{"formula": "Bi3Te2Se", "sg": "P3m1", "xc": "GFN1-xTB (tight binding)", "lowest optical phonon at the zone centre (negative if imaginary) [cm⁻¹]": 13.28}
{"formula": "Ni", "case": "+1.6% axial strain in the [001] direction", "xc": "DFT (PBEsol)", "density of states within about 0.2 eV of the Fermi level [states/eV per atom]": 1.658, "mean Fermi velocity [10⁵ m/s]": 2.831, "spin polarisation near the Fermi level [%]": -79.62, "largest spin moment on one atom [μB]": 0.630, "energy relative to the unstrained cell [meV/atom]": 1.440, "uniaxial stress, positive in tension [GPa]": 2.968, "expt.": "unstrained Ni (Fm-3m): ordered moment = 0.62 μB (for Ni, neutron scattering)"}
{"formula": "Gd1 Mn2 Sb2", "sg": "P-3m1", "xc": "MACE-MPA-0 (machine-learned potential)", "elastic constant C44 [GPa]": 24.44}
{"formula": "WSe3", "sg": "P-421m", "case": "-0.8% biaxial strain in the (001) plane", "xc": "PBE+D3(BJ)", "volume [Å³ per atom]": 33.1}
{"formula": "Co3 Mg2 O5", "sg": "I-4m2", "xc": "vdW-DF-cx", "volume [Å³ per atom]": 11.4}
{"formula": "LaYGa2O6", "sg": "I-42m", "case": "on the lattice of LaYAl2O6", "xc": "DFT (PBE)", "theoretical smallest direct gap [eV]": 3.773}
{"formula": "Co1 Ge2 Ir1 Mn2", "sg": "P-6m2", "case": "under biaxial strain of +2% in the (0001) plane", "xc": "DFT (PBE)", "density of states within about 0.2 eV of the Fermi level [states/eV per atom]": 0.715, "spin polarisation near the Fermi level [%]": -2.10, "largest spin moment on one atom [μB]": 2.744}
{"formula": "β-GaN", "xc": "DFT-LDA", "shear modulus (Hill average) [GPa]": 111.1, "Young's modulus (Hill average) [GPa]": 281.4, "elastic constant C11 [GPa]": 286.4, "elastic constant C12 [GPa]": 157.9, "elastic constant C44 [GPa]": 160.3, "expt.": "C11 = 285 GPa (4.7 K, picosecond acoustics); GaN (F-43m): Young's modulus = 293 GPa (film, Berkovich nanoindentation), C12 = 149 GPa (film, 515 nm, 295 K, surface Brillouin scattering), C44 = 157.7 GPa (film, 515 nm, 295 K, surface Brillouin scattering); GaN (hexagonal, P63mc): shear modulus = 121 GPa (Voigt average of measured single-crystal stiffnesses)"}